1. SiTe₂ in Ibam: PBE+D3(BJ) (remark: without LO-TO splitting) highest Γ-point phonon frequency 394 cm^-1
2. AgInPI in R3m: PET-OMat-S (machine-learned potential) E_form -0.11 eV atom⁻¹
3. ordered LiCl₀.₅Br₀.₅ in R-3m: GW (G0W0@PBE) computed electronic band gap 7.36 eV
4. Ge11Si in Cm: GFN1-xTB (tight binding) B_0 68 GPa
5. AlScBi₂O₆ in P4/mmm: PBEsol stiffness matrix element C33 329.6 GPa, stiffness matrix element C44 84.89 GPa, Poisson's ratio (Hill) 0.272, longitudinal sound speed in the polycrystalline material 6.135 km s⁻¹, v_t (polycrystal) 3.436 km s⁻¹, Debye characteristic temperature from elastic data 501.1 K
6. rhombohedral Sb: PBE volume 31.8 A^3/atom [measured: volume 30.21 Å³/atom (299 K, diffraction)]
7. TaHfCSi in R3m, -1.2% biaxial strain in the (0001) plane: PET-MAD-S 1.6 (machine-learned potential) volume 14.4 A^3/atom
8. GaSc₆N₇ in Immm: PET-MAD-S 1.6 (machine-learned potential) volume 11.0 A^3/atom